GaBP<sub>2</sub> (P-4m2, tetragonal) (+1% uniaxial strain along [001]) was studied in optPBE-vdW, where its average volume per atom equals 16.2 Å^3/atom.
inverse perovskite La<sub>3</sub>InO was studied in PBEsol, where its incompressibility equals 73 GPa.
Be2Zn3Se4Te (R3m) (-2% biaxial strain in the (11-20) plane) was studied in HSE06, where its lowest zone-centre optic mode frequency (negative when imaginary) equals 40.06 cm⁻¹.
Within HSE12, LaYBi<sub>2</sub> (R-3m, rhombohedral) (remark: without LO-TO splitting) is found to have an ω<sub>max</sub>(Γ) of 163 cm⁻¹.
Within LDA, Bi2Te3-type In<sub>2</sub>Te<sub>3</sub> (R-3m, rhombohedral) (remark: doubtful: the result may owe much to the strain of another method's geometry) is found to have a density of states within about 0.2 eV of the Fermi energy of 0.338 states/eV per atom.
Within PBEsol+DMFT, LaCoNiAs<sub>2</sub> (I-4m2, tetragonal) (-1% uniaxial strain along [001]) is found to have a maximum PM-phase persistent d-shell moment of 0.450 μB, a maximum equal-time d-shell moment of 1.419 μB and a ratio of the quasiparticle effective mass to the band mass of 1.574.
Bi<sub>4</sub>O<sub>7</sub> (P-1, triclinic) (-1.5% biaxial strain in the (100) plane) was studied in DD-r2SCANH, where its calculated electronic band gap equals 2.49 eV. When unstrained Bi4O7 (P-1) is measured, the band gap is 1.82 eV (powder, UV-vis diffuse reflectance).
Within PBEsol, Mg<sub>4</sub>SeTe<sub>3</sub> (I-42m, tetragonal) (-1.6% biaxial strain in the (001) plane) is found to have an average volume per atom of 31.1 Å^3/atom.
ZrSe<sub>2</sub> (R-3m, rhombohedral) (+1.5% biaxial strain in the (0001) plane) was studied in HSE06+D3, where its unit-cell parameter a equals 3.833 Å, its cell length c equals 19.32 Å, its density equals 5.050 g/cc, its mean nearest-neighbour (NN) spacing equals 2.695 Å, its minimum distance from Zr to its nearest neighbors equals 2.695 Å and its maximum first-shell bond length around zirconium equals 2.695 Å. When unstrained ZrSe2 (P-3m1) is measured, the density is 5.47 g/cm³.
RbBe<sub>4</sub>As<sub>3</sub> (P4/mmm, tetragonal) was studied in PET-MAD-S 1.6 (machine-learned potential), where its incompressibility equals 51 GPa.
BaTiNb<sub>2</sub>O<sub>8</sub> (P-3m1, trigonal) (+1.5% uniaxial strain along [11-20]) was studied in PET-OMat-S+D3(BJ) (machine-learned potential), where its average volume per atom equals 17.3 Å^3/atom.
Mg<sub>2</sub>CdZnO<sub>4</sub> (P-4m2, tetragonal) was studied in revTPSS (remark: doubtful), where its harmonic mean of the directional hole effective masses equals 0.679 m_0.